Relaxed structures from a DFT study of interstitial Au in ZnSe (F-43m)

They can include metastable forms and reference structures, such as a clean host or a free molecule. Learned potentials proposed many of the starting structures, and made any amorphous part.

A periodic cell (AuSe27Zn27, charge +1), relaxed in r2SCAN with forces of up to 0.18 eV/Å left:
55
Lattice="-8.4998 0 8.4998 0 8.4998 8.4998 -8.4998 8.4998 0" pbc="T T T"
Zn -0.024 0.017 0.027
Zn -2.767 2.703 0.098
Zn -0.097 2.702 2.769
Zn -5.658 2.869 2.84
Zn -8.5 5.675 2.835
Zn -5.692 8.482 2.814
Se -4.239 4.274 4.242
Se -7.079 7.079 4.246
Se -9.943 9.888 4.273
Zn -5.646 0.067 5.649
Zn -8.512 8.465 5.644
Zn -5.667 10.758 5.6
Zn -8.487 2.863 5.668
Zn -2.838 2.87 5.66
Zn -5.662 5.676 5.662
Zn -11.255 5.753 5.666
Zn -2.815 8.486 5.695
Se -7.084 4.27 7.083
Se -9.89 7.135 7.114
Se -4.243 7.081 7.08
Se -7.146 9.824 7.149
Se -12.744 9.958 7.081
Se -9.915 12.784 7.065
Zn -5.671 2.865 8.486
Zn -8.492 5.686 8.494
Zn -2.832 5.68 8.5
Zn -5.638 8.469 8.513
Zn -11.315 8.579 8.495
Zn -8.487 11.425 8.487
Zn -14.174 5.793 8.611
Se -9.913 4.265 9.92
Se -7.113 7.137 9.894
Se -12.704 7.163 9.944
Se -15.571 9.913 9.902
Se -4.267 9.889 9.949
Se -9.896 9.995 9.896
Se -12.765 12.778 9.908
Se -7.063 12.782 9.918
Se -9.918 15.579 9.923
Zn -11.332 5.696 11.336
Zn -5.66 5.756 11.255
Zn -8.497 8.581 11.314
Zn -11.297 11.432 11.293
Zn -11.337 16.982 11.34
Se -15.869 12.965 12.47
Se -12.641 9.835 12.64
Se -9.939 7.165 12.709
Se -7.077 9.955 12.746
Se -9.912 12.776 12.767
Se -12.757 15.588 12.762
Zn -8.603 5.792 14.176
Au -14.408 13.133 14.426
Se -9.897 9.913 15.576
Se -15.569 15.646 15.574
Se -12.461 12.969 15.886

A periodic cell (AuSe27Zn27, charge -1), relaxed in r2SCAN:
55
Lattice="-8.4998 0 8.4998 0 8.4998 8.4998 -8.4998 8.4998 0" pbc="T T T"
Zn -2.79 2.799 0.035
Zn -0.066 0.112 0.066
Zn -5.731 5.756 0.113
Zn -0.044 2.792 2.779
Zn -5.663 2.853 2.867
Zn -8.535 5.718 2.894
Se -4.232 4.281 4.234
Se -7.056 7.11 4.232
Se -9.935 9.915 4.259
Zn -11.283 5.69 5.645
Zn -8.506 8.478 5.647
Zn -5.666 0.071 5.668
Zn -8.494 2.85 5.657
Zn -2.874 2.846 5.66
Zn -5.657 5.692 5.654
Zn -0.091 5.718 5.765
Au -6.665 13.022 6.702
Se -7.034 9.774 7.018
Se -7.071 4.259 7.074
Se -9.902 7.096 7.079
Se -4.236 7.109 7.058
Se -12.734 9.925 7.09
Se -10.117 12.788 7.103
Zn -8.214 11.658 8.216
Zn -5.659 2.846 8.495
Zn -8.495 5.684 8.492
Zn -2.9 5.715 8.534
Zn -5.66 8.486 8.492
Zn -11.253 8.579 8.504
Se -9.771 10.019 9.783
Se -9.912 4.255 9.91
Se -12.683 7.101 9.886
Se -7.08 7.097 9.9
Se -15.561 9.92 9.926
Se -4.267 9.922 9.925
Se -12.739 12.745 9.913
Se -9.947 15.611 9.946
Se -7.089 12.807 10.111
Zn -11.222 11.337 11.223
Zn -11.302 5.683 11.327
Zn -5.654 5.682 11.277
Zn -14.138 8.488 11.286
Zn -8.502 8.57 11.266
Zn -2.877 8.512 11.363
Se -15.549 12.678 12.489
Se -12.618 9.853 12.632
Se -9.856 7.087 12.717
Se -7.085 9.928 12.737
Se -9.911 12.749 12.739
Se -12.777 15.573 12.771
Zn -14.064 11.146 14.012
Zn -11.279 8.481 14.146
Se -12.495 12.691 15.545
Se -9.922 9.925 15.563
Se -15.62 15.878 15.644

A periodic cell (AuSe27Zn27, net moment 1 μB), relaxed in r2SCAN:
55
Lattice="-8.4998 0 8.4998 0 8.4998 8.4998 -8.4998 8.4998 0" pbc="T T T"
Zn -0.071 0.076 0.072
Zn -2.786 2.775 0.061
Zn -0.062 2.773 2.781
Zn -5.652 2.846 2.858
Zn -8.512 5.701 2.869
Se -4.233 4.274 4.237
Se -7.056 7.101 4.235
Se -9.937 9.901 4.258
Zn -8.5 8.484 5.645
Zn -5.658 0.058 5.658
Zn -2.859 2.842 5.653
Zn -8.49 2.855 5.661
Zn -11.293 5.689 5.65
Zn -5.656 5.688 5.655
Zn -0.129 5.765 5.653
Au -6.671 13.084 6.69
Se -7.033 9.821 7.029
Se -7.07 4.261 7.072
Se -9.897 7.09 7.075
Se -4.232 7.1 7.058
Se -12.74 9.932 7.082
Se -10.024 12.788 7.066
Zn -8.319 11.518 8.323
Zn -5.663 2.853 8.489
Zn -8.488 5.679 8.486
Zn -2.87 5.699 8.511
Zn -5.647 8.486 8.495
Zn -11.253 8.582 8.471
Zn -14.139 5.783 8.639
Se -9.801 10.016 9.806
Se -9.907 4.256 9.908
Se -12.661 7.147 9.914
Se -7.074 7.091 9.896
Se -15.566 9.921 9.914
Se -4.259 9.903 9.937
Se -12.741 12.752 9.903
Se -9.941 15.587 9.942
Se -7.058 12.798 10.026
Zn -11.241 11.37 11.241
Zn -11.311 5.67 11.323
Zn -5.652 5.686 11.288
Zn -14.156 8.506 11.305
Zn -8.471 8.579 11.257
Zn -11.368 16.989 11.364
Se -15.602 12.71 12.544
Se -12.638 9.881 12.644
Se -9.899 7.142 12.676
Se -7.078 9.934 12.742
Se -9.902 12.755 12.744
Se -12.777 15.565 12.775
Zn -14.061 11.165 14.031
Zn -11.3 8.504 14.159
Se -9.911 9.924 15.57
Se -12.545 12.71 15.599
Se -15.618 15.797 15.628

A periodic cell (AuSe27Zn27, charge +1), relaxed in r2SCAN:
55
Lattice="-8.4998 0 8.4998 0 8.4998 8.4998 -8.4998 8.4998 0" pbc="T T T"
Zn -0.049 0.029 0.022
Zn -5.693 5.8 0.123
Zn -0.139 2.699 2.73
Zn -5.681 2.87 2.82
Zn -5.699 8.489 2.814
Se -4.26 4.267 4.225
Se -7.101 7.077 4.225
Se -9.963 9.893 4.255
Zn -5.916 10.84 5.35
Zn -5.671 0.073 5.645
Zn -2.86 2.869 5.647
Zn -5.689 5.669 5.64
Zn -11.25 5.765 5.65
Zn -8.525 8.475 5.63
Zn -8.513 2.867 5.652
Zn -2.843 8.485 5.672
Se -9.926 12.774 7.049
Se -7.106 4.266 7.067
Se -4.267 7.076 7.053
Se -9.886 7.154 7.099
Se -7.149 9.859 7.093
Se -12.756 9.951 7.075
Zn -5.689 2.866 8.469
Zn -8.503 5.692 8.48
Zn -2.847 5.683 8.472
Zn -5.661 8.486 8.467
Zn -11.332 8.564 8.491
Zn -8.513 11.4 8.467
Zn -2.774 11.179 8.584
Se -9.917 4.266 9.915
Se -7.116 7.134 9.88
Se -15.585 9.916 9.895
Se -4.291 9.889 9.927
Se -9.91 9.975 9.889
Se -12.774 12.774 9.886
Se -7.09 12.773 9.896
Se -9.94 15.576 9.905
Se -12.722 7.169 9.958
Zn -5.666 5.747 11.238
Zn -11.344 5.692 11.331
Zn -2.859 8.492 11.317
Zn -8.509 8.566 11.308
Zn -11.327 11.41 11.276
Zn -8.525 14.167 11.317
Se -15.782 12.857 12.536
Se -9.936 7.14 12.709
Se -12.685 9.863 12.652
Se -7.096 9.954 12.735
Se -9.941 12.767 12.746
Se -12.769 15.597 12.747
Zn -8.586 5.766 14.172
Au -14.257 13.174 14.466
Se -9.916 9.904 15.555
Se -15.598 15.654 15.585
Se -12.376 13.022 15.965

A periodic cell (AuSe27Zn27, charge +1), relaxed in r2SCAN with forces of up to 0.16 eV/Å left:
55
Lattice="-8.4998 0 8.4998 0 8.4998 8.4998 -8.4998 8.4998 0" pbc="T T T"
Zn -5.672 5.667 0.011
Zn -8.475 8.483 0.017
Zn -2.871 2.891 0.054
Zn -8.488 5.763 2.757
Zn -2.852 0.049 2.865
Zn -5.694 2.889 2.875
Zn -2.815 5.656 2.851
Zn -8.493 11.341 2.859
Se -4.244 4.265 4.279
Se -7.057 7.165 4.268
Se -9.918 9.935 4.273
Au -8.055 4.769 5.364
Zn -2.831 2.855 5.686
Zn -11.411 5.719 5.694
Zn -5.507 5.776 5.71
Zn -2.829 8.477 5.672
Zn -8.507 8.566 5.705
Zn -5.672 11.344 5.671
Zn -8.504 14.16 5.681
Se -9.88 7.048 7.082
Se -12.708 9.856 7.074
Se -7.072 9.942 7.111
Se -9.925 12.756 7.108
Se -4.198 7.162 7.161
Se -6.778 4.418 7.408
Zn -11.302 8.449 8.487
Zn -5.668 8.56 8.549
Zn -8.501 11.36 8.508
Zn -11.327 14.17 8.526
Zn -8.477 5.719 8.601
Zn -14.051 11.157 8.579
Se -9.896 4.247 9.937
Se -12.721 7.048 9.913
Se -9.887 9.863 9.89
Se -12.749 12.736 9.934
Se -7.097 12.769 9.938
Se -9.947 15.637 9.921
Se -7.048 7.118 9.972
Se -15.58 9.884 9.951
Se -4.269 9.968 9.97
Zn -11.415 11.168 11.205
Zn -14.088 8.506 11.288
Zn -8.503 8.466 11.344
Zn -14.167 14.167 11.362
Se -10.146 12.819 12.564
Se -7.081 9.866 12.743
Se -9.914 7.07 12.769
Se -12.747 9.89 12.774
Se -15.579 12.746 12.764
Se -12.776 15.615 12.753
Zn -8.765 10.95 14.023
Zn -14.189 16.979 14.197
Se -12.761 12.751 15.594
Se -15.592 15.566 15.602
Se -9.99 9.866 15.677

A periodic cell (AuSe27Zn27, net moment 1 μB), relaxed in r2SCAN:
55
Lattice="-8.4998 0 8.4998 0 8.4998 8.4998 -8.4998 8.4998 0" pbc="T T T"
Zn -0.023 2.829 2.834
Zn -2.818 5.625 2.83
Zn -8.425 5.716 2.803
Se -4.244 4.232 4.233
Se -6.979 7.145 4.152
Se -9.899 9.888 4.232
Zn -2.818 2.82 5.612
Zn -5.637 5.716 5.6
Zn -8.417 8.506 5.589
Zn -2.82 8.487 5.682
Zn -5.665 11.331 5.696
Zn -8.54 14.109 5.708
Se -12.771 9.832 6.846
Se -7.075 4.282 7.01
Se -9.821 7.025 6.992
Se -4.24 7.078 7.071
Se -7.058 9.888 7.073
Se -9.944 12.685 7.117
Zn -11.244 8.306 8.393
Zn -5.792 2.9 8.461
Zn -8.474 5.647 8.496
Zn -2.817 5.703 8.49
Zn -5.653 8.485 8.5
Zn -0.017 8.487 8.487
Zn -8.442 11.317 8.488
Zn -5.662 14.122 8.489
Au -12.262 10.327 9.436
Se -9.899 4.237 9.895
Se -12.711 6.977 9.879
Se -7.08 7.058 9.908
Se -9.683 9.838 9.943
Se -15.663 9.923 9.893
Se -4.237 9.895 9.911
Se -7.058 12.727 9.917
Se -9.9 15.577 9.915
Se -12.789 12.963 9.959
Zn -14.017 8.632 11.184
Zn -5.654 11.314 11.329
Zn -11.33 16.986 11.328
Zn -5.749 5.711 11.415
Zn -8.447 8.4 11.412
Zn -11.294 11.408 11.468
Se -7.079 9.894 12.747
Se -9.836 12.787 12.747
Se -12.739 15.555 12.749
Se -9.923 7.029 12.777
Se -12.725 9.927 12.835
Se -15.609 12.716 12.782
Zn -5.748 8.396 14.109
Zn -11.328 14.147 14.144
Zn -8.488 11.311 14.154
Se -9.901 9.911 15.571
Se -12.723 12.735 15.573
Se -15.606 15.528 15.595
Zn -11.321 11.322 16.994

A periodic cell (AuSe27Zn27, net moment 1 μB), relaxed in r2SCAN:
55
Lattice="-8.4998 0 8.4998 0 8.4998 8.4998 -8.4998 8.4998 0" pbc="T T T"
Zn -2.811 2.789 0.053
Zn -5.712 5.666 0.08
Zn -5.681 2.839 2.874
Zn -8.532 5.713 2.894
Zn -2.823 5.656 2.856
Se -9.882 10.057 4.239
Se -4.239 4.23 4.266
Se -6.934 7.087 4.265
Au -10.088 7.11 4.476
Zn -8.477 2.784 5.704
Zn -5.624 5.645 5.696
Zn -14.184 8.5 5.705
Zn -2.828 8.489 5.689
Zn -8.402 8.577 5.668
Zn -5.681 11.298 5.676
Zn -11.33 11.353 5.694
Zn -8.494 14.156 5.684
Se -7.059 4.222 7.093
Se -4.244 7.072 7.11
Se -12.722 9.889 7.09
Se -7.074 9.915 7.146
Se -9.899 12.727 7.102
Se -9.903 7.037 7.256
Zn -8.451 5.614 8.55
Zn -16.96 8.506 8.473
Zn -11.336 8.501 8.549
Zn -5.664 8.466 8.526
Zn -14.137 11.315 8.5
Zn -8.509 11.345 8.55
Zn -11.334 14.14 8.484
Se -9.901 15.579 9.797
Se -9.916 4.23 9.931
Se -12.734 7.055 9.933
Se -7.074 7.06 9.944
Se -15.552 9.898 9.918
Se -9.904 9.895 9.942
Se -4.279 9.902 9.947
Se -12.731 12.72 9.924
Se -7.124 12.752 9.994
Zn -8.445 2.871 11.301
Zn -14.107 8.508 11.325
Zn -2.827 8.531 11.277
Zn -11.339 11.289 11.34
Zn -14.189 14.11 11.32
Zn -8.494 8.487 11.356
Se -9.91 7.064 12.773
Se -12.742 9.901 12.781
Se -7.074 9.891 12.771
Se -9.935 12.603 12.804
Se -15.572 12.724 12.779
Se -12.891 15.533 12.773
Zn -11.455 14.007 14.33
Se -9.918 9.896 15.61
Se -15.568 15.55 15.603
Se -12.826 12.658 15.7

A periodic cell (AuSe27Zn27, charge -1), relaxed in r2SCAN:
55
Lattice="-8.4998 0 8.4998 0 8.4998 8.4998 -8.4998 8.4998 0" pbc="T T T"
Zn -0.018 0.005 0.012
Zn -0.022 2.841 2.845
Zn -5.685 8.499 2.845
Zn -5.685 2.921 2.905
Zn -8.547 5.726 2.878
Zn -11.32 8.493 2.852
Se -4.212 4.245 4.282
Se -7.084 7.069 4.273
Se -9.936 9.916 4.264
Zn -8.536 8.479 5.631
Zn -8.565 2.881 5.748
Zn -5.674 5.652 5.66
Zn -14.191 8.512 5.711
Zn -11.303 11.335 5.713
Zn -8.51 14.154 5.701
Se -7.071 9.875 6.89
Se -4.181 7.009 7.046
Se -7.085 4.258 7.087
Se -9.951 7.081 7.089
Se -12.758 9.925 7.087
Se -9.85 12.685 7.146
Zn -5.625 8.394 8.367
Zn -5.678 2.844 8.502
Zn -11.31 2.868 8.482
Zn -8.553 5.617 8.476
Zn -14.178 5.719 8.509
Zn -11.396 8.496 8.506
Zn -11.289 14.121 8.517
Zn -8.45 11.25 8.623
Se -9.94 4.249 9.934
Se -7.112 6.882 9.881
Se -12.76 7.075 9.942
Au -6.885 9.821 9.949
Se -15.596 9.917 9.928
Se -4.053 9.908 9.894
Se -12.767 12.76 9.915
Se -9.934 15.577 9.926
Se -10.149 9.916 9.965
Se -7.099 12.959 9.964
Zn -11.328 5.688 11.345
Zn -8.538 8.568 11.338
Zn -14.19 14.145 11.338
Zn -11.426 11.362 11.373
Se -12.793 15.598 12.748
Se -9.894 7.074 12.761
Se -12.768 9.894 12.77
Se -15.607 12.75 12.76
Se -9.962 12.762 12.775
Se -7.136 9.958 12.983
Zn -14.171 11.346 14.128
Zn -11.313 8.507 14.152
Zn -11.385 14.191 14.172
Se -9.938 9.908 15.601
Se -12.781 12.754 15.592
Se -15.604 15.583 15.597

A periodic cell (AuSe27Zn27, charge -1), relaxed in r2SCAN:
55
Lattice="-8.4998 0 8.4998 0 8.4998 8.4998 -8.4998 8.4998 0" pbc="T T T"
Zn -2.823 2.822 0.042
Zn -5.688 5.692 0.053
Zn -2.812 0.054 2.817
Zn -5.667 2.833 2.833
Zn -0.042 2.823 2.825
Zn -8.444 5.693 2.811
Zn -5.679 8.462 2.821
Se -4.25 4.249 4.25
Se -7.085 7.086 4.261
Se -9.911 9.909 4.262
Zn -5.681 0.054 5.682
Zn -8.459 2.828 5.674
Zn -2.835 2.835 5.667
Zn -5.671 5.675 5.673
Zn -0.052 5.692 5.689
Zn -8.516 8.489 5.665
Zn -2.821 8.464 5.682
Zn -5.72 11.302 5.724
Se -7.088 4.255 7.092
Se -9.927 7.059 7.08
Se -4.259 7.086 7.091
Se -12.74 9.908 7.088
Se -7.109 9.879 7.113
Se -9.912 12.737 7.083
Zn -2.805 5.694 8.444
Zn -8.498 0.018 8.498
Zn -5.674 2.825 8.459
Zn -8.499 5.67 8.502
Zn -11.335 8.495 8.492
Zn -5.664 8.49 8.517
Zn -8.505 11.344 8.507
Se -12.723 12.749 9.703
Se -9.91 4.253 9.912
Se -12.739 7.085 9.915
Se -7.072 7.058 9.932
Se -15.579 9.918 9.92
Se -9.903 9.889 9.908
Se -4.257 9.906 9.915
Se -7.081 12.738 9.918
Se -9.905 15.588 9.911
Zn -11.327 5.675 11.329
Zn -8.49 8.494 11.337
Zn -11.298 11.334 11.291
Zn -14.151 14.176 11.344
Se -9.913 7.087 12.744
Se -7.086 9.909 12.743
Se -9.707 12.748 12.725
Se -12.751 9.716 12.752
Se -15.793 12.736 12.781
Au -12.77 12.692 12.767
Se -12.741 15.794 12.753
Zn -11.339 14.171 14.153
Se -9.916 9.919 15.581
Se -15.586 15.587 15.589
Se -12.773 12.741 15.796

A periodic cell (AuSe27Zn27, charge +1), relaxed in r2SCAN with forces of up to 0.15 eV/Å left:
55
Lattice="-8.4998 0 8.4998 0 8.4998 8.4998 -8.4998 8.4998 0" pbc="T T T"
Zn -0.01 0.012 0.009
Zn -2.759 2.711 0.082
Zn -2.83 0.008 2.832
Zn -0.083 2.708 2.756
Zn -5.665 2.872 2.843
Zn -8.508 5.682 2.831
Zn -5.698 8.47 2.81
Se -4.245 4.274 4.249
Se -7.084 7.079 4.251
Se -9.937 9.904 4.271
Zn -8.524 8.465 5.641
Zn -5.697 10.658 5.635
Zn -5.666 0.075 5.669
Zn -8.496 2.871 5.67
Zn -2.84 2.871 5.666
Zn -5.669 5.675 5.669
Zn -11.252 5.777 5.66
Zn -2.813 8.474 5.699
Se -7.09 4.273 7.091
Se -9.893 7.146 7.123
Se -4.248 7.08 7.086
Se -12.746 9.96 7.09
Se -9.916 12.785 7.07
Se -7.182 9.808 7.186
Zn -5.67 2.871 8.494
Zn -8.494 5.692 8.499
Zn -2.828 5.684 8.506
Zn -5.634 8.468 8.526
Zn -11.327 8.577 8.509
Zn -8.514 11.431 8.515
Zn -14.181 5.782 8.588
Se -9.916 4.268 9.921
Se -12.714 7.149 9.943
Se -7.117 7.148 9.899
Se -15.568 9.909 9.898
Se -4.265 9.907 9.943
Se -9.914 9.994 9.918
Se -12.767 12.785 9.917
Se -7.068 12.784 9.921
Se -9.917 15.592 9.92
Zn -11.339 5.693 11.341
Zn -5.654 5.776 11.255
Zn -8.507 8.577 11.33
Zn -11.316 11.434 11.314
Se -15.881 12.988 12.455
Se -12.649 9.813 12.648
Se -9.939 7.15 12.719
Se -7.086 9.96 12.751
Se -9.918 12.785 12.77
Se -12.757 15.623 12.763
Zn -8.583 5.781 14.182
Au -14.182 13.069 14.191
Se -9.898 9.91 15.572
Se -15.575 15.629 15.58
Se -12.452 12.992 15.891

A periodic cell (AuSe27Zn27, charge +1), relaxed in r2SCAN with forces of up to 0.22 eV/Å left:
55
Lattice="-8.4998 0 8.4998 0 8.4998 8.4998 -8.4998 8.4998 0" pbc="T T T"
Zn -5.969 8.094 2.677
Zn -0.097 2.853 2.828
Zn -2.883 5.615 2.835
Se -4.29 4.208 4.242
Se -9.957 9.894 4.229
Se -7.199 7.005 4.326
Zn -2.867 2.806 5.646
Zn -8.501 14.089 5.615
Zn -5.672 5.623 5.659
Zn -11.369 5.707 5.693
Zn -2.744 8.307 5.711
Zn -8.575 8.54 5.699
Zn -5.687 11.364 5.733
Se -9.918 12.695 7.046
Se -7.145 4.28 7.065
Se -4.28 7.037 7.087
Se -9.97 7.117 7.115
Se -12.794 9.907 7.067
Se -7.099 9.896 7.078
Zn -0.115 8.319 8.338
Zn -5.683 2.9 8.391
Zn -2.788 5.655 8.421
Zn -8.551 5.696 8.504
Zn -11.4 8.534 8.522
Zn -5.691 8.49 8.496
Zn -8.515 11.303 8.49
Zn -2.871 11.317 8.503
Zn -5.708 14.107 8.485
Se -15.833 9.965 9.705
Se -9.965 4.253 9.891
Se -12.785 7.007 9.884
Se -7.114 7.082 9.907
Se -9.938 9.911 9.92
Se -4.278 9.893 9.905
Se -7.117 12.715 9.911
Se -12.757 12.811 9.9
Se -9.948 15.541 9.912
Au -13.708 10.405 10.962
Zn -5.706 5.702 11.336
Zn -8.522 8.496 11.324
Zn -2.872 8.488 11.313
Zn -5.702 11.304 11.319
Zn -11.206 11.43 11.341
Zn -8.531 14.125 11.309
Se -9.907 7.001 12.707
Se -7.118 9.899 12.745
Se -15.577 12.692 12.709
Se -12.772 15.581 12.746
Se -9.901 12.808 12.803
Se -12.476 10.072 13.051
Zn -5.7 8.494 14.144
Zn -8.516 11.317 14.159
Se -15.588 15.502 15.524
Se -9.949 9.899 15.568
Se -12.752 12.76 15.603

A periodic cell (AuSe27Zn27, net moment 1 μB), relaxed in r2SCAN:
55
Lattice="-8.4998 0 8.4998 0 8.4998 8.4998 -8.4998 8.4998 0" pbc="T T T"
Zn -8.465 8.459 0.029
Zn -5.583 5.601 0.059
Au -4.16 4.052 1.629
Se -7.09 7.086 4.236
Se -9.92 9.918 4.23
Se -4.277 4.24 4.405
Zn -11.304 5.685 5.618
Zn -8.503 8.515 5.644
Zn -8.513 2.836 5.692
Zn -5.706 5.701 5.695
Zn -14.147 8.439 5.727
Zn -2.848 8.494 5.674
Zn -11.319 11.309 5.689
Zn -8.463 14.135 5.711
Se -7.078 4.234 7.079
Se -9.91 7.092 7.061
Se -4.249 7.068 7.082
Se -12.753 9.905 7.085
Se -7.089 9.913 7.067
Se -9.923 12.736 7.09
Zn -8.445 5.713 8.448
Zn -2.838 5.662 8.502
Zn -11.306 8.541 8.475
Zn -5.708 8.459 8.456
Zn -14.164 11.334 8.501
Zn -8.537 11.305 8.484
Se -9.749 4.271 9.887
Se -7.081 7.077 9.924
Se -12.726 7.211 9.921
Se -4.282 9.757 9.906
Se -15.577 9.909 9.914
Se -9.909 9.898 9.935
Se -12.748 12.736 9.921
Se -7.218 12.713 9.938
Se -9.922 15.568 9.917
Zn -11.257 5.77 11.34
Zn -14.176 8.537 11.346
Zn -8.515 8.47 11.329
Zn -16.967 11.327 11.339
Zn -11.332 11.33 11.334
Zn -14.163 14.166 11.332
Zn -11.326 16.975 11.342
Zn -5.843 11.224 11.433
Zn -8.538 14.176 11.35
Se -9.882 7.066 12.807
Se -7.131 9.817 12.837
Se -12.735 9.901 12.755
Se -15.577 12.746 12.751
Se -9.907 12.722 12.754
Se -12.753 15.575 12.751
Zn -14.172 11.319 14.13
Se -12.719 12.734 15.447
Se -9.882 9.855 15.59
Se -15.539 15.509 15.651
Zn -11.262 11.318 16.906

A periodic cell (AuSe27Zn27, charge -1), relaxed in r2SCAN with forces of up to 0.10 eV/Å left:
55
Lattice="-8.4998 0 8.4998 0 8.4998 8.4998 -8.4998 8.4998 0" pbc="T T T"
Zn -2.804 0.034 2.789
Zn -5.632 2.858 2.831
Zn -2.818 5.607 2.884
Se -9.815 9.914 4.053
Se -6.992 6.965 4.174
Se -4.146 4.126 4.315
Zn -8.322 8.465 5.478
Zn -8.492 2.866 5.649
Zn -5.574 5.599 5.649
Zn -5.697 0.036 5.665
Zn -11.138 11.217 5.841
Se -9.885 6.847 7.031
Se -6.872 9.938 6.98
Se -7.068 4.268 7.062
Se -4.248 7.094 7.055
Se -12.952 9.946 7.145
Se -9.9 12.985 7.079
Au -9.832 9.506 7.157
Zn -8.626 11.307 8.384
Zn -8.49 0.024 8.488
Zn -11.322 2.865 8.484
Zn -5.731 2.903 8.533
Zn -8.46 5.662 8.503
Zn -2.843 5.756 8.507
Zn -5.63 8.537 8.462
Zn -5.708 14.126 8.479
Zn -11.531 8.579 8.681
Se -9.9 4.268 9.901
Se -7.091 7.146 9.889
Se -15.565 9.912 9.915
Se -4.231 9.932 9.895
Se -7.107 12.655 9.854
Se -12.765 12.809 9.919
Se -9.886 15.594 9.914
Se -12.778 6.984 9.954
Se -10.004 9.966 10.147
Zn -8.45 2.889 11.264
Zn -5.67 5.759 11.315
Zn -14.151 8.496 11.315
Zn -8.514 8.537 11.349
Zn -8.484 14.118 11.256
Zn -11.395 11.423 11.409
Se -9.925 7.097 12.726
Se -12.756 9.914 12.734
Se -7.077 9.94 12.734
Se -15.565 12.807 12.72
Se -9.901 12.778 12.734
Se -12.738 15.642 12.74
Zn -8.477 5.758 14.134
Zn -14.101 11.405 14.104
Zn -11.36 14.161 14.112
Zn -11.329 8.522 14.151
Se -9.905 9.931 15.568
Se -12.738 12.771 15.568
Se -15.565 15.597 15.585

A periodic cell (AuSe27Zn27, charge -1), relaxed in r2SCAN with forces of up to 0.15 eV/Å left:
55
Lattice="-8.4998 0 8.4998 0 8.4998 8.4998 -8.4998 8.4998 0" pbc="T T T"
Zn -2.944 2.988 0.241
Au -1.748 0.976 0.902
Zn -0.391 2.502 2.44
Zn -2.933 0.194 2.908
Zn -5.829 2.998 2.938
Zn -8.436 5.692 2.857
Se -7.064 7.152 4.249
Se -4.276 4.34 4.277
Se -9.972 9.963 4.412
Zn -8.433 2.943 5.603
Zn -11.314 5.687 5.644
Zn -2.874 2.917 5.707
Zn -5.648 5.786 5.706
Zn -8.497 8.556 5.677
Se -7.071 9.974 7.041
Se -9.887 12.78 7.026
Se -7.064 4.322 7.081
Se -9.924 7.117 7.055
Se -4.214 7.178 7.108
Se -12.762 9.93 7.052
Zn -14.086 5.645 8.445
Zn -2.815 5.661 8.444
Zn -5.633 2.883 8.466
Zn -8.489 5.768 8.475
Zn -11.329 8.548 8.475
Zn -5.71 8.577 8.494
Zn -8.486 11.388 8.466
Se -15.463 9.881 9.802
Se -9.783 15.367 9.804
Se -9.93 4.491 9.926
Se -12.748 7.109 9.874
Se -7.065 7.113 9.905
Se -9.895 9.949 9.888
Se -12.731 12.774 9.88
Se -7.076 12.822 9.869
Se -4.602 10.042 10.035
Zn -5.713 5.627 11.321
Zn -14.134 8.546 11.298
Zn -8.49 8.535 11.313
Zn -11.315 11.375 11.301
Zn -11.359 5.78 11.361
Se -15.656 12.616 12.564
Se -9.888 7.098 12.729
Se -12.728 9.943 12.708
Se -9.895 12.792 12.718
Se -12.722 15.559 12.673
Se -7.088 9.935 12.754
Zn -8.451 5.579 14.002
Zn -11.304 8.536 14.099
Zn -5.611 8.509 14.077
Zn -14.194 11.401 14.068
Se -9.732 9.854 15.279
Se -15.453 15.449 15.407
Se -12.692 12.699 15.54
Zn -16.753 16.9 16.771

A periodic cell (AuSe27Zn27, charge +1), relaxed in r2SCAN:
55
Lattice="-8.4998 0 8.4998 0 8.4998 8.4998 -8.4998 8.4998 0" pbc="T T T"
Zn -0.122 0.044 0.122
Zn -2.758 2.69 0.138
Zn -0.137 2.687 2.76
Zn -5.651 2.861 2.838
Zn -8.482 5.674 2.848
Zn -5.671 8.506 2.834
Se -4.232 4.27 4.238
Se -7.064 7.087 4.245
Se -9.958 9.865 4.274
Zn -5.646 0.074 5.647
Zn -5.59 11.154 5.583
Zn -8.483 2.853 5.666
Zn -2.836 2.86 5.655
Zn -11.262 5.693 5.664
Zn -5.654 5.676 5.657
Zn -8.476 8.495 5.659
Se -7.071 4.258 7.073
Se -9.883 7.104 7.086
Se -4.239 7.088 7.067
Se -12.734 9.948 7.079
Se -7.056 9.909 7.059
Se -9.917 12.78 7.057
Zn -8.437 11.406 8.439
Zn -5.667 2.853 8.485
Zn -8.478 5.676 8.479
Zn -2.846 5.674 8.483
Zn -5.655 8.498 8.478
Zn -11.277 8.569 8.464
Zn -14.106 5.769 8.657
Se -9.905 4.258 9.909
Se -7.083 7.105 9.884
Se -12.672 7.168 9.934
Se -15.573 9.907 9.908
Se -9.859 9.985 9.861
Se -12.744 12.753 9.894
Se -7.053 12.78 9.922
Se -4.268 9.867 9.962
Se -9.957 15.547 9.96
Zn -11.326 5.675 11.326
Zn -5.66 5.696 11.261
Zn -8.462 8.57 11.277
Zn -11.277 11.388 11.278
Zn -11.381 16.945 11.383
Se -15.694 12.741 12.529
Se -9.933 7.171 12.671
Se -12.673 9.905 12.673
Se -7.075 9.949 12.736
Se -9.893 12.754 12.746
Se -12.788 15.534 12.792
Zn -8.658 5.764 14.1
Zn -11.334 8.508 14.171
Au -14.767 13.474 14.768
Se -9.905 9.908 15.575
Se -15.621 15.755 15.618
Se -12.53 12.734 15.695
